First-principles data

With HSE03, we obtain for Hf3Si3N8 (P-6) a computed energy band gap of 3.1 eV.
With HSEsol, we obtain for Ba3ZrTi2O9 (Pmm2) a computed energy band gap of 3.6 eV.
Calculations on rutile tin dioxide (biaxially strained by +1% in the (001) plane) with HSE06@PBE yield a computed energy band gap of 2.3 eV. As measured, unstrained SnO2 (rutile, P42/mnm) has a band gap of 3.5 eV.
Calculations on ordered In0.75Al0.25N (Pm) with DFT-HSE06 yield a computed energy band gap of 1.3 eV.
Calculations on Sc2GaAlO6 (R3) (sheared by +2.25% between the [0001] and [1-100] axes) with DFT-PBEsol yield a computed energy band gap of 4.4 eV.
With DFT (LDA), we obtain for ordered Mg0.5Zn0.5O (R-3m) (uniaxial strain ε = -1.2% along [0001]) a computed energy band gap of 2.4 eV. As measured, Mg0.5Zn0.5O (alloy, P63mc) has a band gap of 4.5 eV (film).
Calculations on K3AgCr2O8 (P-3m1) with DFT-PBE yield a computed energy band gap of 2.1 eV.
Calculations on Sn4S7Se (R3m) (+2% uniaxial strain along [0001]) with HSE06@PBE yield a computed energy band gap of 1.8 eV.
With DFT-HSE06, we obtain for BaCaTi2O6 (P4/mmm) (sheared by +3.6% between the [110] and [001] axes) a computed energy band gap of 3.3 eV.
Calculations on SnS2 (tin disulfide) (Fd-3m) with SCAN yield a computed energy band gap of 1.5 eV. When SnS2 (P-3m1) is measured, the optical gap is 2.29 eV (300 K, piezoreflectance).
With PBE0, we obtain for HfSn3O8 (Pm) (uniaxial strain ε = +1.6% along [100]) a computed energy band gap of 4.5 eV.
With DFT-PBE, we obtain for TiAu2 (I4/mmm) (biaxially strained by -0.8% in the (001) plane) a computed energy band gap of 0.0 eV.
With rVV10, we obtain for WMoS3Se (P3m1) a computed energy band gap of 0.4 eV.
With LDA (VWN), we obtain for NbMn2Al (Fm-3m) a computed energy band gap of 0.0 eV.
Calculations on zinc-blende aluminum arsenide (F-43m) (P = 1 GPa) with GW (G₀W₀@PBE) yield a computed energy band gap of 2.0 eV. As measured, AlAs (cubic, F-43m) at ambient pressure has a band gap of 2.16 eV (indirect).
With PBE0, we obtain for ScCu3Se3 (R-3) (biaxially strained by +3% in the (0001) plane) a computed energy band gap of 2.5 eV.